Simulation summary

HSE06 hybrid DFT predicts that ZrRb2Cl2I4 (space group #12) (ε_biax = +1% in the (001) plane) has a volume per atom of 41 Å³ per atom.
rVV10 gives 1T-nickel ditelluride (space group #164) a volume per atom of 24 Å³ per atom. Experiment gives NiTe2 (P-3m1) a volume of 22.94 Å³/atom (diffraction).
DFT-LDA gives GaSeCl (space group P21/m) a volume per atom of 24 Å³ per atom.
PET-MAD-S 1.6 (machine-learned potential) gives RuTa3 (space group #223) a volume per atom of 17 Å³ per atom.
r2SCAN+SOC predicts that Rh3IrYCa (space group #160) has a volume per atom of 18 Å³ per atom.
r2SCAN meta-GGA gives GaAcF6 (space group #166) a volume per atom of 13 Å³ per atom.
r2SCAN meta-GGA gives LiAg3S2 (space group #166) (remark: doubtful: it relaxed to a cell whose proportions differ from the given one's by over 8%) a volume per atom of 25 Å³ per atom.
MACE-MPA-0 (machine-learned potential) gives Sc2PBi (space group #194) a volume per atom of 22 Å³ per atom.
r2SCAN+rVV10 gives Ni2CuAl (space group I-4m2) a volume per atom of 11 Å³ per atom.
SOGGA predicts that PdRuSi (space group #216) has a volume per atom of 14 Å³ per atom.
HSE06 hybrid DFT predicts that Zn5Cd3S6Se2 (space group #156) has a volume per atom of 23 Å³ per atom.
r2SCAN+rVV10 gives Sn3PdSr (space group #107) a volume per atom of 26 Å³ per atom. Experiment gives it a volume of 25.77 Å³/atom (diffraction).
HSE06 hybrid DFT predicts that HgAg2GeTe4 (space group #82) has a volume per atom of 32 Å³ per atom.
MS0 predicts that MgCdGe2P4 (space group I-4) has a volume per atom of 22 Å³ per atom.
HSE06 hybrid DFT predicts that VAu4 (space group I4/m) (remark: not the ground state) has a volume per atom of 17 Å³ per atom.
r2SCAN meta-GGA predicts that Pd3PtSr2 (space group #166) (ε_biax = -0.8% in the (10-10) plane) has a volume per atom of 20 Å³ per atom.
DFT (PBEsol) predicts that Cu3LiSSe (space group #156) has a volume per atom of 20 Å³ per atom.
DFT-LDA gives cobalt monophosphide (space group #109) a volume per atom of 11 Å³ per atom. Experiment gives CoP (Pnma) a volume of 11.66 Å³/atom (diffraction).
r2SCAN meta-GGA predicts that YKSSe (space group #160) has a volume per atom of 27 Å³ per atom.
HSE06 hybrid DFT gives Zn3Ca2BaO3S3 (space group #146) a volume per atom of 19 Å³ per atom.
HSEsol gives CdZr4Sc (space group #65) (remark: doubtful: it relaxed to a cell whose proportions differ from the given one's by over 8%) a volume per atom of 23 Å³ per atom.
r2SCAN+SOC gives In4PN2Sb (space group #115) a volume per atom of 22 Å³ per atom.
OFR2 gives SnIrMgLi (space group #216) a volume per atom of 16 Å³ per atom.
HSE06+D3(BJ) gives magnesium thioaluminate (space group #166) a volume per atom of 20 Å³ per atom. Measurements on MgAl2S4 (Pnma) find a volume of 19.10 Å³/atom (diffraction).
DFT-LDA gives Ir3Ni (space group #221) a volume per atom of 13 Å³ per atom.
DFT (PBEsol) predicts that InCuNiHf (space group #216) (ε_biax = -3% in the (001) plane) has a volume per atom of 15 Å³ per atom.
DFT (PBEsol) predicts that GaZnCaSr (space group #216) has a volume per atom of 26 Å³ per atom.
DFT (PBEsol) gives MgPtPdAl (space group F-43m) a volume per atom of 15 Å³ per atom.
r2SCAN meta-GGA predicts that Pb2CdS3 (space group #71) has a volume per atom of 25 Å³ per atom.
r2SCAN+rVV10 gives orthorhombic SiS2 (space group Ibam) a volume per atom of 24 Å³ per atom. When it is measured, the volume is 24.65 Å³/atom (diffraction).
PBEsol+D3(BJ) predicts that GaAlP2 (space group #31) has a volume per atom of 21 Å³ per atom.
r2SCAN meta-GGA gives GaB2NAs2 (space group #156) a volume per atom of 13 Å³ per atom.